## cubic scandium sesquioxide, on the r2SCAN structure
r2SCAN0 results
computed energy band gap: 6.84 eV
experiment: band gap = 5.7 eV

## monoclinic Bi2Cl8Hg3S2 [No. 12]
PBE results
ΔEf: -0.76 eV atom⁻¹

## lillianite Bi2Pb3S6
vdW-DF2 results
length of lattice vector a: 4.241 angstrom
cell parameter along the b axis: 14.048 angstrom
c: 21.445 angstrom
experiment: a = 4.09, b = 13.58, c = 20.51 Å (diffraction, on the paper's own axes)

## tetragonal Au2Ge2La [No. 139]
HSEsol results
Debye temperature θD: 246 K

## tetragonal PbTe3Tl4 [No. 140], on the r2SCAN+rVV10 structure
LC-ωPBE results
computed energy band gap: 3.76 eV
experiment: band gap = 0.19 eV (tetragonal, single crystal, ellipsometry / UV-vis diffuse reflectance)

## CsCl-type TmZn
PBEsol results
ΔEf: -0.35 eV atom⁻¹

## calcite-type iron(III) borate
r2SCAN+D4 results
ΔEf: -2.16 eV atom⁻¹

## Mg2Si [Fm-3m]
rVV10 results
ΔEf: -0.13 eV atom⁻¹
experiment: formation enthalpy = -67 kJ/mol